Calculated properties

cubic zirconium oxysulfide | DFT-r2SCAN | volume per atom: 15.6 Å3/atom [measured: volume 15.40 Å³/atom (diffraction)]
ZrC2N4 (Pbcn, no. 60) | r2SCAN+rVV10 | volume per atom: 14.8 Å3/atom
ordered Fe3Ge0.5Si0.5 (P4/mmm, no. 123) | DFT-r2SCAN | D_calc: 7.77 g/cc | energy relative to the most stable decomposition products: 40 meV atom⁻¹ | energy of cohesion: 4.67 eV atom⁻¹ | D(E_F): 0.72 per eV per atom
LuGaO (R-3m) | DFT-r2SCAN | magnetization M: 0.00 μ_B/atom